scandium vanadate (ScVO₄) (P2/c), neutral vanadium on the Sc site, 48-atom cell, from the pure elements by mBEEF (remark: doubtful: it includes the strain energy of another functional's geometry) => E_f 3.3 eV
Sc₄GeS₂ (P2₁/m), neutral Sc vacancy (V_Sc) (next to 2 Ge, 3 S and 1 Sc), 28-atom cell, from the pure elements by hybrid DFT (HSE06) (remark: doubtful: it includes the strain energy of another functional's geometry) => E_f 2.0 eV
Mn₃P, (001) slab, about 9 Å thick, with Cr for the outermost Mn by DFT (PBEsol) (remark: doubtful) => magnetization M 0.6 μB/atom
CoTe (P4/nmm), sheet, 1 layer by rVV10 => workfunction 4.2 eV
digallium pentatelluride (Ga₂Te₅) (Cmc2₁), ultrathin sheet, 2 layers by HSE06+D3 => calculated lowest direct band-gap energy E_dir 1.478 eV; vs experimental value: Ga2Te5 (I4/m): smallest direct gap = 1.36 eV (film, optical absorption corrected for scattering)
ordered Sn₀.₅Si₀.₁₂₅Ge₀.₃₇₅ (Pm), neutral Si on the Ge site (Si_Ge) (next to 1 Si and 3 Sn), 32-atom cell, from the pure elements by DFT (r2SCAN) => E_f 0.1 eV
RuCo3 (P-3m1) by DFT (PBEsol) => DOS near EF (about ±0.2 eV) 0.975 states/eV per atom, spin polarisation of the electronic states near the Fermi level -23.65 %, maximum site-projected spin moment 1.658 μ_B
Li₂TlAlSe₄ (I4̄), neutral Li vacancy (V_Li) (site 2 of 2), 32-atom cell by DFT (r2SCAN) => total spin magnetic moment of the cell 1 μ_B, maximum site-projected spin moment 0.142 μ_B
NiAlGe (F4̄3m), (110) surface plane, 9.9 Å film by DFT (LDA) (remark: doubtful) => DOS near EF (about ±0.2 eV) 0.348 states/eV per atom
lanthanum niobate (LaNbO₄) (I4₁/a), substitutional Rh on the Nb site (Rh_Nb), 1 in 8 by hybrid DFT (HSE06) => ΔE_sub 9.8 eV
MnCo₄Pd (P2/m), (110) surface plane, 8.9 Å film by DFT (PBEsol) => surface energy γ 2.4 J/m2
BaH₂Cu₃V₂O₁₀ (C2/m), substitutional S on the O site (S_O) (site 1 of 4), 1 in 20 by DFT (r2SCAN) (remark: not the ground state) => ΔE_sub 2.6 eV
ZrNbSn (I4/mmm) by DFT (r2SCAN) => a-axis length 4.049 angstrom, unit-cell parameter c 15.56 angstrom
SmTl9Te6 (I4/m) by mBEEF => DOS near EF (about ±0.4 eV) 0.496 states/eV per atom, spin polarisation of the electronic states near the Fermi level 45.28 %, maximum site-projected spin moment 5.451 μ_B
Cu₂TiTe₃ (P2₁/m), ultrathin sheet, 2 layers by r²SCAN+SOC => DOS near EF (about ±0.2 eV) 0.195 states/eV per atom
titanium (Ti) (R3̄m), (112̄0) surface plane, 5.8 Å film by DFT (r2SCAN) => DOS near EF (about ±0.2 eV) 1.075 states/eV per atom
Nb₂CrFe₃ (R3̄m), substitutional Mo on the Cr site (Mo_Cr), 1 in 4 by hybrid DFT (HSE06) => DOS near EF (about ±0.4 eV) 0.833 states/eV per atom
arsenic triselenide (As₂Se₃) (C2/m), substitutional Te on the As site (Te_As) (3-fold site), 8.33% Te by r²SCAN+rVV10 => a-axis length 13.68 angstrom, unit cell dimension b 3.820 angstrom, unit-cell parameter c 9.515 angstrom, doped-site bond distance d_avg, averaged over the 3 nearest neighbours 2.650 angstrom, relative change in volume per atom 2.586 %
Mn3Co (Fm-3m), (110) surface, 6.0 Å film by r²SCAN+rVV10 => DOS near EF (about ±0.2 eV) 0.494 states/eV per atom, maximum site-projected spin moment 4.123 μ_B
CaZrP2, (11-20) film, about 9 Å thick (on the ordered crystal's own axes) by DFT (PBEsol) => DOS near EF (about ±0.2 eV) 0.263 states/eV per atom
IrNiO₄ (I4₁md), (110) surface plane, 6.6 Å film by DFT (LDA) => magnetization M 0.0 μB/atom
YRhPt (C2/m), substitutional Ag on the Rh site (Ag_Rh), 1 in 12 by MS-B86bl => DOS near EF (about ±0.4 eV) 0.739 states/eV per atom
SrLa₅In₆ (Immm), (001) surface plane, 8.3 Å film by DFT (PBEsol) => DOS near EF (about ±0.2 eV) 1.361 states/eV per atom
SrAg₂Zn (R3m), neutral Zn vacancy (V_Zn), 32-atom cell, from the pure elements by PET-OMAD-S (machine-learned potential) => E_f 0.7 eV
TaRu₅Al₄ (P1̄), neutral Al on the Ru site (Al_Ru) (next to 6 Al, 6 Ru and 2 Ta), 30-atom cell by HSEsol => DOS near EF (about ±0.4 eV) 0.256 states/eV per atom
La₄SnSe₃ (I4/mmm) by hybrid DFT (HSE06) => DOS near EF (about ±0.2 eV) 0.353 states/eV per atom
CrAsTe (P213), (001) surface, 6.3 Å film by DFT (r2SCAN) => magnetization M 1.0 μB/atom
Sc₅GeTe₅ (C2/m), (100) surface plane, 12.1 Å film by DFT (PBEsol) => surface energy γ 1.0 J/m2
La₂ZnRhO₆ (P2₁/c), (010) surface plane, 11.3 Å film by DFT (r2SCAN) => VBM depth below vacuum 5.2 eV
In3Ga2Al3P8 (Cm), Hg substituting for Ga (site 1 of 2), 1 in 4 by r²SCAN+D3(BJ) (remark: doubtful: the moment doesn't fit the electron count, so bands are partly filled on this k-mesh) => total spin magnetic moment of the cell 0.555 μ_B, maximum site-projected spin moment 0.138 μ_B
Na2AgTlF6 (R3), Sn substituting for Tl, 1 in 4 by mBEEF => calculated widest band gap in the vicinity of the Fermi level 1.171 eV, calculated electronic gap between occupied and empty levels 0.000 eV
Pb₄CdTe₅ (C2/m) by r²SCAN-L => hole effective mass (harmonic mean over directions) 0.242 m_0